## Co$_{5}$Ga$_{4}$Bi$_{2}$ (C2/m)
DFT (r2SCAN) results
cell volume per atom: 15.9 Å^3/atom

## V3Ge2Si4 (C222)
DFT (r2SCAN) results
cell volume per atom: 13.1 Å^3/atom

## InZr$_{4}$N$_{5}$ (I4/m)
DFT (r2SCAN) results
cell volume per atom: 12.2 Å^3/atom

## SrPtSn (P-62m)
DFT (PBEsol) results
cell volume per atom: 23.4 Å^3/atom
experiment: SrPtSn (Pnma): volume = 23.97 Å³/atom (diffraction)

## PtAg$_{2}$ (C2/m)
r2SCAN+rVV10 results
cell volume per atom: 16.2 Å^3/atom

## ScCuAl$_{2}$ (Fm-3m)
DFT (r2SCAN) results
cell volume per atom: 15.9 Å^3/atom

## InWO3 (Fd-3m)
DFT (r2SCAN) results
cell volume per atom: 14.3 Å^3/atom

## SiC (P6cc)
hybrid DFT (HSE06) results
cell volume per atom: 12.7 Å^3/atom
experiment: SiC (27-layer polytype, R3m): volume = 10.34 Å³/atom (diffraction)

## Cs$_{2}$Ca$_{2}$BiSb (P4mm)
r2SCAN+rVV10 results
cell volume per atom: 43.5 Å^3/atom

## La6InHf10Se6S20 (C2/m)
DFT (r2SCAN) results
cell volume per atom: 24.6 Å^3/atom

## CsAg (P2$_{1}$3)
DFT (r2SCAN) results
cell volume per atom: 45.6 Å^3/atom

## Lu$_{3}$Mg$_{2}$GaGe$_{2}$O$_{12}$ (P1)
DFT (r2SCAN) results
cell volume per atom: 10.3 Å^3/atom

## Ba$_{2}$PbGe$_{2}$O$_{7}$ (P-1)
r2SCAN+rVV10 results
cell volume per atom: 17.6 Å^3/atom

## Sr4As2S (I-42d)
r2SCAN+rVV10 results
cell volume per atom: 28.8 Å^3/atom

## Be8Se3S5 (P3m1)
hybrid DFT (HSE06) results
cell volume per atom: 15.3 Å^3/atom

## Sc$_{7}$HfV$_{7}$O$_{28}$(CO$_{4}$) (Cm)
DFT (r2SCAN) results
cell volume per atom: 11.4 Å^3/atom

## CsCa2Cu9As5 (P-6m2)
DFT (r2SCAN) results
cell volume per atom: 18.0 Å^3/atom

## Sr$_{2}$Ca$_{2}$PtSbTe$_{3}$ (P6$_{3}$/mmc)
DFT (r2SCAN) results
cell volume per atom: 31.7 Å^3/atom

## Rb$_{3}$Li$_{2}$CuZn$_{3}$TeS$_{5}$ (Imm2)
r2SCAN+rVV10 results
cell volume per atom: 22.2 Å^3/atom

## PbS (Pnma)
HSE06+D3 results
cell volume per atom: 24.9 Å^3/atom
experiment: PbS (Fm-3m): volume = 26.15 Å³/atom (diffraction)

## Lu$_{15}$MgTi$_{7}$SbO$_{40}$ (P1)
r2SCANh results
cell volume per atom: 13.8 Å^3/atom

## Ba2Fe2As4O11 (I4/mcm)
r2SCAN+U results
cell volume per atom: 16.1 Å^3/atom

## Ag$_{23}$CdTcSb$_{7}$O$_{32}$ (C2)
r2SCANh results
cell volume per atom: 13.7 Å^3/atom

## Sr$_{5}$LaAlHf$_{3}$Ge$_{2}$O$_{18}$ (P2$_{1}$/m)
DFT (r2SCAN) results
cell volume per atom: 12.3 Å^3/atom

## AcCdAsSe (Pmmn)
r2SCAN+rVV10 results
cell volume per atom: 28.6 Å^3/atom

## NbIn$_{4}$ (Im-3m)
DFT (r2SCAN) results
cell volume per atom: 27.8 Å^3/atom

## MnRhP (P-62m)
DFT (r2SCAN) results
cell volume per atom: 13.4 Å^3/atom

## Zn$_{23}$Be$_{2}$S$_{24}$ (P1)
DFT (r2SCAN) results
cell volume per atom: 19.3 Å^3/atom

## Magnéli phase Ti$_{9}$O$_{17}$
DFT (r2SCAN) results
cell volume per atom: 10.5 Å^3/atom
experiment: volume = 10.45 Å³/atom (diffraction)

## Mn4Pd (Immm)
DFT (r2SCAN) results
cell volume per atom: 14.8 Å^3/atom

## LiYMgSe$_{3}$ (C2/m)
r2SCAN+rVV10 results
cell volume per atom: 21.9 Å^3/atom

## Ca$_{8}$Ti$_{7}$TcO$_{24}$ (P-1)
DFT (r2SCAN) results
cell volume per atom: 11.2 Å^3/atom